Simulation summary

1. Hf2S2TeSe, ultrathin sheet: r²SCAN mean nearest-neighbour distance 2.619 Å, vertical distance between the top and bottom atoms 3.785 Å, lattice parameter a 7.503 Å, b 12.97 Å, average distance from Se to its 3 nearest neighbors 2.669 Å, average distance from Te to its 3 nearest neighbors 2.875 Å
2. Al4SnO8 (C2/m), Pb-on-Al substitution (Pb_Al) (6-fold site), 12.5% Pb doping: r²SCAN (remark: doubtful) M_tot per cell 0.500 Bohr magnetons, maximum site-projected spin moment 0.074 Bohr magnetons
3. Ga2AsSb (P3m1), (11-20) surface, 4.2 Å film: GGA-PBE surface energy 0.3 J/m^2
4. CrMoO6 (Pm): PET-OMAD-S+D3(BJ) (machine-learned potential) maximum zone-centre vibrational frequency of the computational cell 1041 cm^-1
5. YNbO4 (P2/c): GGA-PBE formation energy from the elements -3.1 eV atom⁻¹
6. WGe2 (I4/mmm), (110) surface, 9.5 Å film: GGA-PBE near-Fermi-level density of states (DOS, window half-width ≈ 0.2 eV) 0.688 states/eV per atom
7. CoNiGeSi3 (R3m): r²SCAN near-Fermi-level density of states (DOS, window half-width ≈ 0.2 eV) 0.195 states/eV per atom
8. SrSbBr (Fdd2), (100) surface, 4.9 Å film: PBE0@PBE (remark: doubtful: the cells may differ in a second way, such as a distortion that only some of them made, so their differences needn't come from the stated change) E_vac − E_CBM 3.2 eV
9. Au2Ag7In3 (Amm2): PET-MAD-S 1.6 (machine-learned potential) atomic volume 19 A^3/atom
10. Zr3Ge3N8 (R3), Sc substituting for Zr, 1 in 6: GGA-PBEsol ΔE_sub 1.3 eV
11. zinc-blende SnGe, In-on-Sn substitution (In_Sn), 12.5% In doping: GGA-PBE near-Fermi-level density of states (DOS, window half-width ≈ 0.4 eV) 0.171 states/eV per atom
12. Mo3CP2 (R32), B-on-C substitution (B_C), substituted fraction x = 1/4: r²SCAN ΔE_sub -0.9 eV
13. alpha-MoB2 (P6/mmm), neutral Mo vacancy, 24-atom cell, B-rich: PET-OMAD-S (machine-learned potential) defect formation energy -0.9 eV
14. Pt4SiGe3 (Pm): WC near-Fermi-level density of states (DOS, window half-width ≈ 0.4 eV) 0.273 states/eV per atom
15. ZrTi5N6(1 0 0) surface (C2/m), 6.4 Å thick film: GGA-PBEsol near-Fermi-level density of states (DOS, window half-width ≈ 0.2 eV) 0.367 states/eV per atom
16. Cd3HgTe4 (P-43m): revTPSS atomic volume 35 A^3/atom
17. FeNiB2, (010)-oriented slab, around 7 Å in thickness, indices relative to the ordered structure's axes, outermost Fe exchanged for Co: GGA-PBE work function φ 4.7 eV
18. CsRbScInF6 (F-43m): DFT-LDA m_h* (harmonic average over directions) 1.211 m0
19. PbF2(0 0 1) surface (P212121), 4.0 Å thick film: HSEsol calculated smallest direct gap 6.469 eV [experimental value: bulk PbF2 (Fm-3m): band gap 5.84 eV (298 K, reflectance)]
20. CaAg (Cmcm), Cu substituting for Ag, 1 in 12: r²SCAN (remark: doubtful: it includes the strain energy of another functional's geometry) ΔE_sub 0.5 eV
21. NaLiTaNbO6 (R3), neutral Li vacancy, 40-atom cell, from the pure elements: SevenNet-l3i5 (machine-learned potential) defect formation energy 4.6 eV
22. alpha-quartz GeO2 (P3121), neutral Ge vacancy, 27-atom cell: GGA-PBE mean outward relaxation of the nearest neighbours around the defect -0.246 Å, maximum atomic displacement in the host lattice 0.626 Å
23. GeS, ultrathin sheet: PBE0@PBE ionisation energy 5.9 eV
24. monoclinic Ga2S3 (Cc), neutral interstitial Li (Li_i), gallium-rich, 30 atoms/cell: PET-OMat-S (machine-learned potential) defect formation energy -1.8 eV
25. SnSi2CGe2 (Cm): rSCAN near-Fermi-level density of states (DOS, window half-width ≈ 0.4 eV) 0.129 states/eV per atom
26. ferroelectric LiTaO3, neutral Li vacancy (V_Li), simulation box of 40 atoms: GGA-PBE mean outward relaxation of the nearest neighbours around the defect 0.111 Å, maximum atomic displacement in the host lattice 0.147 Å
27. InGa3Se3S (P3m1), P-on-Se substitution (P_Se) (site 1 of 3), substituted fraction x = 1/12: DFT-LDA (remark: doubtful: the moment doesn't fit the electron count, so bands are partly filled on this k-mesh) M_tot per cell 0.556 Bohr magnetons, maximum site-projected spin moment 0.058 Bohr magnetons
28. InGaN2 (P3m1), neutral In vacancy (V_In) (site 1 of 2), 32-site supercell, all Δμ = 0 relative to the elemental phases: GGA-PBEsol defect formation energy 6.4 eV
29. GaAl3N4 (P-43m), neutral Ga vacancy, 32-atom cell, from the pure elements: PBE+rVV10L (remark: doubtful: it includes the strain energy of another functional's geometry) defect formation energy 7.2 eV
30. Ga4Sc3AlO12 (P1): MACE-MPA-0 (machine-learned potential) bulk modulus 140 GPa
31. C (R-3m), sheet, 3 layers: HSE (remark: doubtful) work function φ 4.3 eV [experimental value: C (P63/mmc): work function 4.8 eV (film, 7 layers, Kelvin probe force microscopy in ultra-high vacuum)]
32. Mg2Zn2S3Se (P3m1), (11-20) surface, 9.8 Å film: GGA-PBEsol mean nearest-neighbour distance 2.344 Å, film thickness measured between the outermost atomic centers 8.390 Å, minimum nearest-neighbour distance 2.234 Å